Calculated properties

tetragonal ordered BaMgSn0.5Si0.5 (#99) was studied in r2SCAN meta-GGA, where its stiffness coefficient c11 equals 74.9 GPa, its stiffness coefficient c12 equals 11.1 GPa, its stiffness coefficient c13 equals 21.9 GPa, its stiffness coefficient c33 equals 52.3 GPa, its stiffness coefficient c44 equals 20.2 GPa and its stiffness coefficient c66 equals 35.1 GPa. Within r2SCAN meta-GGA, monoclinic Ca4Cu2Au5 (#10) is found to have a 400–700 nm absorption cross section per volume of a sphere in water in the small-particle limit of 24 μm²/μm³ and a 700–1350 nm absorption cross section per volume of a sphere in water in the small-particle limit of 10 μm²/μm³. Within r2SCAN meta-GGA, rhombohedral InHf3F15 (#167) is found to have a CBM effective mass of 2.20 m0. Within r2SCAN+rVV10, C13H8ClNO4 (Cc) is found to have a b-axis hole mass mh,b of 4.0 m0 and an effective hole mass along a direction 3° from the a axis of 8.8 m0. Within r2SCAN meta-GGA, Y6As2PSe3 (C2/m) is found to have an intraband plasma frequency of 4.00 eV, a vF,rms of 6.66 ×10⁵ m/s, a ρ0λ product of 21.4 ×10⁻¹⁶ Ω m², a min. plasma freq. of 3.50 eV, a maximum Drude plasma frequency of 4.26 eV and a resistivity–mean free path product along the best axis of 19.3 ×10⁻¹⁶ Ω m². Within r2SCAN meta-GGA, cubic ZrIrCuAl (#216) is found to have a formation energy of -0.69 eV per atom. CsCl-type thallium iodide (#221) was studied in r2SCAN+rVV10, where its ratio of bulk modulus to shear modulus equals 2.18, its compressional wave velocity equals 2.24 km/s, its S-wave velocity VS equals 1.20 km/s, its average elastic wave velocity vm equals 1.34 km/s, its ΘD equals 120 K and its minimal lattice thermal conductivity (k_min) equals 0.23 W m⁻¹ K⁻¹. In experiments on TlI (Cmcm), the Debye temperature is 103 K (polycrystal, calorimetric, specific heat at 1.7-20 K). Within r2SCAN meta-GGA, Mg6Cu2Ag (Immm) is found to have a formation energy of -0.09 eV per atom. Within r2SCAN meta-GGA, cubic Ba2TbTaO6 (#225) is found to have a DOS effective mass md* of the conduction band of 2.4 m0, a 300 K effective density of conduction-band states NC of 9.4e+19 per cm³, a ΔE to next CB of 0.00 eV, an effective mass of a hole (m*h) of 2.3 m0, a valence-band density-of-states effective mass of 7.4 m0 and a Nv at 300 K of 5e+20 per cm³. triclinic MgAl2(PO4)2(OH)2·8H2O (#2) was studied in r2SCAN shifted to the HSE06 gap, where its refractive index at 589 nm at 28° to the c axis equals 1.53, its refractive index n at 57° from [100] (λ = 589 nm) equals 1.53 and its refractive index n at 34° from [100] (λ = 589 nm) equals 1.55. orthorhombic CeRu2CP (#63) was studied in r2SCAN meta-GGA, where its worst-axis resistivity scaling figure of merit ρ0 × λ equals 48.7 ×10⁻¹⁶ Ω m². AuIn7 (Fm-3m) was studied in r2SCAN meta-GGA, where its imaginary part of the interband dielectric function at 3 eV equals 4.6 and its imaginary part of the interband dielectric function at 5 eV equals 1.6. tetragonal MgZrCo2 (#123) was studied in r2SCAN + SOC, where its Co orbital magnetic moment (spin quantization axis along c) equals 0.047 μB and its orbital moment μL of Co for spins parallel to the a axis equals 0.051 μB. triclinic KFe2Al3Si2O10(OH)2 (#1) was studied in r2SCAN+U, where its number of electrons in occupied 1s states per H atom equals 0.3, its occupied H 1s band center relative to the valence band maximum equals -8.04 eV, its number of electrons in occupied 3p states per Si atom equals 0.9, its occupied Si 3p band center relative to the valence band maximum equals -5.88 eV, its number of electrons in occupied 2p states per O atom equals 5.2 and its occupied O 2p band center relative to the valence band maximum equals -4.45 eV. Cu12ZnAl3 (P4/mmm) was studied in r2SCAN meta-GGA, where its mean net atomic charge of Cu from Bader analysis equals -0.42 e, its mean net atomic charge of Zn from Bader analysis equals 0.22 e and its mean net atomic charge of Al from Bader analysis equals 1.61 e. monoclinic Cs2Os2OF10 (#13) was studied in r2SCAN meta-GGA, where its theoretical Eg (direct) equals 2.00 eV and its theoretical band gap in the presence of spin-orbit coupling equals 1.58 eV. cubic ScCo3B (#221) was studied in r2SCAN meta-GGA, where its 400–700 nm absorption cross section per volume of a sphere in water in the small-particle limit equals 13 μm²/μm³ and its 700–1350 nm absorption cross section per volume of a sphere in water in the small-particle limit equals 3.3 μm²/μm³. Within r2SCAN meta-GGA, Cu2Au3Ge (P4/mmm) is found to have an electronic DOS at the Fermi energy of 0.27 per eV per atom. Within r2SCAN meta-GGA, hexagonal TiRuC (#189) is found to have a spectral reflectance R(λ) at 450 nm of 52 %, a spectral reflectance R(λ) at 550 nm of 55 %, a spectral reflectance R(λ) at 633 nm of 54 % and a spectral reflectance R(λ) at 650 nm of 53 %. SrSn(PO4)2 (P-3) was studied in r2SCAN meta-GGA, where its number of electrons in occupied 2p states per O atom equals 5.1 and its occupied O 2p band center relative to the valence band maximum equals -2.69 eV. monoclinic Na3AlCr2S6 (#12) was studied in r2SCAN meta-GGA, where its Al-site Vzz equals 0.27 ×10²¹ V/m², its EFG asymmetry parameter η at the Al site equals 0.05, its magnitude of the Al quadrupole coupling constant equals 0.943 MHz, its highest Al NQR frequency equals 0.283 MHz, its Cr-site Vzz equals 0.69 ×10²¹ V/m² and its EFG asymmetry parameter η at the Cr site equals 0.03. tetragonal CaNiPdSi2 (#119) was studied in r2SCAN meta-GGA (remark: metallic, and in good metals electrons carry most of the heat), where its ratio of bulk modulus to shear modulus equals 2.14, its compressional wave velocity equals 5.91 km/s, its S-wave velocity VS equals 3.17 km/s, its average elastic wave velocity vm equals 3.54 km/s, its ΘD equals 416 K and its minimal lattice thermal conductivity (k_min) equals 1.1 W m⁻¹ K⁻¹. Within r2SCAN+rVV10, Ba6As2P (P21/c) is found to have a mean net atomic charge of Ba from Bader analysis of 0.97 e, a mean net atomic charge of As from Bader analysis of -1.94 e and a mean net atomic charge of P from Bader analysis of -1.91 e. FrCuNiF6 (Imma) was studied in r2SCAN+U, where its formation energy equals -2.27 eV per atom.